wurtzite AsIn (P6$_3$mc, no. 186) was studied in HISS, where its computed minimum direct energy gap equals 0.870 eV. In experiments on AsIn (wurtzite, P63mc), the band gap is 0.44 eV (nanostructure, 300 K, polarized photocurrent spectroscopy).